PBEsol ΔSCF, scaled to measurement run on LaSF (P63/mmc) finished: estimated energy of the first Ce³⁺ 4f–5d absorption band = 2.90 eV
DFT-r2SCAN run on silver(II) sulphate (C2/c) finished: ρ = 4.02 g cm⁻³, energy relative to competing phases = -18 meV/atom, cohesion energy = 3.88 eV/atom